{"compound": "NaTl2SbO4", "space_group": "I-4", "method": "LDA", "remark": "doubtful: it includes the strain energy of another functional's geometry", "E_f [eV per atom]": -1.27}
{"compound": "C6H4BCl3N2Se", "space_group": "C2/m", "method": "HSE06+D3(BJ)", "effective mass of electrons [mₑ]": 2.55}
{"compound": "PdPb2O3", "space_group": "Immm", "method": "MACE-MPA-0 (machine-learned potential)", "average volume per atom [Å3/atom]": 16.2}
{"compound": "Ba2LuRuO6", "space_group": "Fm-3m", "method": "LDA", "highest spin moment of any atom [μB]": 1.751, "experiment": "ordered moment 2.06 μB (for Ru, by neutron diffraction)"}
{"compound": "Ni9ScY2", "space_group": "R-3m", "system": "under 1.5 GPa", "method": "PBEsol", "average volume per atom [Å3/atom]": 13.3}
{"compound": "USi3", "space_group": "Pm-3m", "system": "+1% biaxial strain in the (001) plane", "method": "PBEsol", "density of states within about 0.2 eV of the Fermi energy [states/eV per atom]": 0.789, "average Fermi velocity [10⁵ m/s]": 4.280, "strain energy per atom [meV atom⁻¹]": 2.861, "average in-plane stress (σxx + σyy)/2 (tensile > 0) [GPa]": 2.820}
{"compound": "SbN9", "space_group": "R-3", "method": "HSE06+D3", "remark": "doubtful", "hole eff. mass (directional harmonic avg.) [mₑ]": 1.522}
{"compound": "C4H5NO4Te", "space_group": "P-1", "method": "rVV10", "calculated electronic band gap [eV]": 1.34}